DFT results

Formula & Space group & Case & Method & Remark & Result & observed \\
\hline
YScIn2N4 & Cm & +4.5% shear strain between [001] and [010] & DFT (PBEsol) & - & elastic strain energy 8.463 meV per atom; tangential stress 4.766 GPa & - \\
rhombohedral NbTaLi$_{2}$O$_{6}$ & R3 & R3 order with 50% unlike pairs & MACE-MPA-0 (machine-learned potential) & - & enthalpy of formation -2.66 eV/atom & - \\
monoclinic NbCuO$_{3}$ & Cc & - & MACE-MPA-0+D3(BJ) (machine-learned potential) & - & enthalpy of formation -1.94 eV/atom & - \\
Mn$_{2}$Ta Laves phase & - & - & revTPSS & - & density of states within about 0.4 eV of the Fermi energy 1.398 states/eV per atom & - \\
Zr4RuPt3Si4 & Pm & - & revPBE & doubtful: it includes the strain energy of another functional's geometry & enthalpy of formation -1.10 eV/atom & - \\
osbornite (TiN) & - & - & DFT (PBE) & - & density of states within about 0.2 eV of the Fermi energy 0.426 states/eV per atom; average band velocity magnitude at E$_{F}$ 7.010 10⁵ m/s & - \\
Pb2HfRuO6 & P4/mmm & at 3 GPa & DFT (PBE) & - & volumetric change -1.890 % & - \\
trigonal Al$_{2}$B$_{2}$N$_{3}$P & P3m1 & on the lattice of Ga2B2N3P & DFT (PBEsol) & - & mean distance to the closest neighbouring atom 1.719 Å; mean radius of the first coordination shell around the aluminum site 1.881 Å & - \\
Ta2S5 & C2/m & - & DFT (r2SCAN) & - & lattice parameter a 9.727 Å; unit-cell parameter b 8.313 Å; cell parameter along the c axis 6.567 Å; crystal density 4.132 g/cm³; mean distance to the closest neighbouring atom 2.292 Å; conventional unit-cell parameter β 127.8 ° & - \\
trigonal B$_{3}$PAsSb & P3m1 & - & DFT (PBEsol) & without LO-TO splitting & ω$_{max}$(Γ) 778 cm^-1 & - \\
cubic KF & Fm$\bar{3}$m & +2% uniaxial strain along [001], other dimensions held & hybrid DFT (HSE06) & - & theoretical smallest valence-to-conduction band gap at the same k-point 8.152 eV & unstrained KF (NaCl structure, Fm-3m): band gap 11.0 eV (approximate value) \\
orthorhombic NiPdPtCo & Cmmm & - & EAM (force field) & - & B$_{0}$ 208 GPa & - \\
hexagonal CrZrN$_{2}$ & P$\bar{6}$m2 & - & DFT (PBEsol) & - & volume 10.0 Å^3/atom & - \\
Ga$_{2}$SeTe$_{2}$ & - & ultrathin sheet & DFT (PBE) & - & density of states within about 0.2 eV of the Fermi energy 0.393 states/eV per atom & - \\
tetragonal Nb$_{2}$PbSrO$_{6}$ & P4/mmm & +3% biaxial strain in the (001) plane & DFT (PBE) & - & volume 14.1 Å^3/atom & - \\
Hg3S2Se & P3m1 & - & PET-MAD-S 1.6+D3(BJ) (machine-learned potential) & without LO-TO splitting & ω$_{max}$(Γ) 278 cm^-1 & - \\
cubic PtSi & Pm$\bar{3}$m & on the lattice of CoSi & DFT (PBE) & - & B$_{0}$ 676 GPa & - \\
monoclinic Zr$_{2}$HfO$_{6}$ & C2 & -2.4% uniaxial strain along [100] & PBE0@PBE & - & theoretical energy gap 6.86 eV & - \\
orthorhombic ZrSiO$_{4}$ & Cmmm & - & PET-OMAD-S (machine-learned potential) & - & volume 10.3 Å^3/atom & ZrSiO4 (I41/amd): volume 10.94 Å³/atom (diffraction) \\
monoclinic NiPt$_{2}$TiSi$_{4}$ & Pm & +1.6% biaxial strain in the (010) plane & PET-OMat-S (machine-learned potential) & - & volume 14.8 Å^3/atom & - \\
2H-AlCuO$_{2}$ & P6$_{3}$/mmc & - & HSE06+D3(BJ) & - & theoretical smallest valence-to-conduction band gap at the same k-point 4.038 eV & - \\
trigonal Zn$_{6}$S$_{4}$SeTe & P3m1 & - & DFT (PBE) & - & theoretical energy gap 0.28 eV & - \\
trigonal Sn$_{2}$GeC & P3m1 & - & DFT (PBE) & doubtful & density of states within about 0.2 eV of the Fermi energy 0.211 states/eV per atom & - \\
Bi$_{2}$NiS$_{2}$Te$_{2}$ & - & ultrathin sheet & DFT (PBEsol) & - & density of states within about 0.2 eV of the Fermi energy 0.344 states/eV per atom; spin polarization near E$_{F}$ -12.12 %; maximum atom-resolved spin moment 1.024 Bohr magnetons & - \\